Q: What does HSE06 give for orthorhombic F7In2K (Cmmm)?
A: The average volume per atom is 15.3 Å^3/atom.
When F7In2K (P21/m) is measured, the volume is 14.44 Å³/atom (diffraction).